PBE+D3 predicts that Heusler Ru2MnGe has a lattice parameter a of 5.946 Å. Experimentally, it has a = 5.985 Å (L21, 298 K).
r²SCAN gives SmScO3 (space group Pnma) a volume per atom of 13 Å^3/atom. As measured, it has a volume of 12.70 Å³/atom (diffraction).
B3LYP predicts that GdIr2 (space group Fd-3m) has a spin moment per Gd atom of 7.11 μ_B.
HSEsol predicts that MoSi2-type OsAl2 has a volume per atom of 14 Å^3/atom.
BLYP predicts that argyrodite-type Ag7AsS6 (remark: it relaxed far from the starting structure) has a volume per atom of 29 Å^3/atom. Measurements on Ag7AsS6 (P213) find a volume of 20.52 Å³/atom (diffraction).
LAK predicts that CsAg5Te3 (space group P42/mnm) has a formation energy from the elements of -0.4 eV per atom.
vdW-DF-cx predicts that c-Zr3N4 has a lattice parameter a of 6.722 Å. In experiments on it, a = 6.74 Å (cubic (c-Zr3N4)).
r2SCAN+D4 predicts that NdGaO3 (space group Pnma) (remark: without LO-TO splitting) has a highest Γ-point phonon frequency of 704 cm⁻¹.
vdW-DF-cx predicts that wurtzite-stannite Cu2MgSiS4 has a lattice parameter a of 7.548 Å, a unit cell dimension b of 6.379 Å and a c-axis length of 6.165 Å. In the lab, it shows a = 7.563, b = 6.448, c = 6.179 Å (293 K, diffraction, on the paper's own axes).
RPBE gives BeAlSiO4(OH) (space group P21/c) a single-crystal elastic constant C33 of 281 GPa, a single-crystal elastic constant C44 of 95.3 GPa and a single-crystal elastic constant C66 of 72.9 GPa.
vdW-DF-cx gives CsCl-type PdAl a volume per atom of 14 Å^3/atom.
G₀W₀@r2SCAN, plus r2SCAN's shift by spin-orbit coupling gives Ba3ThSe7 (space group Imm2) (after r2SCAN+rVV10 structural relaxation) a calculated band gap of 2.2 eV.
vdW-DF-cx gives Ce2O3 (space group P-3m1) a lattice parameter a of 3.807 Å and a c-axis length of 5.946 Å. In the lab, it shows a = 3.88, c = 6.06 Å (D5_2 type, trigonal).
GGA-PBE gives h-TbInO3 a formation energy from the elements of -2.6 eV per atom.
HSEsol predicts that delta′-LiAl3 (space group Pm-3m) has a bulk modulus K of 69 GPa.
CAM-B3LYP predicts that Na2SrGeS4 (space group R3c) (geometry optimized with r2SCAN) has a calculated band gap of 6.6 eV. When it is measured, the band gap is 3.8 eV (powder, optical absorption edge).
RPBE gives B1 KF a volume per atom of 22 Å^3/atom. Experiment gives it a volume of 19.11 Å³/atom (diffraction).
HSE06+D3 gives filled skutterudite LaFe4Sb12 a formation energy from the elements of -0.2 eV per atom.
r2SCAN+U with independent particles and HSE06's gap, where absorption reaches 1 per μm gives Zn2Mo3O8 (space group P63mc) (on the r2SCAN+U structure) a calculated E_g (optical) of 2.92 eV. In the lab, it shows a band gap of 1.55 eV (single crystal, photoelectrochemical photocurrent spectrum).
LDA+U predicts that rock-salt SmTe (space group Fm-3m) (4f electrons in the valence) has a total magnetic moment per atom of 3.0 μB per atom.
BLYP predicts that PdIn (space group Pm-3m) has a formation energy from the elements of -0.4 eV per atom. As measured, it has a formation enthalpy of -0.6364 eV/atom (powder, 320 K, liquid-tin solution calorimetry).
HSE predicts that Y5Sn3 (space group P63/mcm) has a lattice parameter a of 8.942 Å and a c-axis length of 6.581 Å. In the lab, it shows a = 8.902, c = 6.536 Å (precipitate in Ti alloy).
r²SCAN gives wurtzite CdS (space group P6_3mc) a single-crystal elastic constant C33 of 92.7 GPa, a single-crystal elastic constant C44 of 14.8 GPa and a single-crystal elastic constant C66 of 16.2 GPa. In the lab, it shows a C33 of 93.8 GPa (hexagonal, class 6mm), a C44 of 15 GPa and a C66 of 16 GPa (wurtzite, single crystal, isothermal, static bending and torsion).
GGA-PBEsol gives wurtzite CdSe (space group P63mc) a lattice parameter a of 4.303 Å and a c-axis length of 7.021 Å. When it is measured, a = 6.05 Å.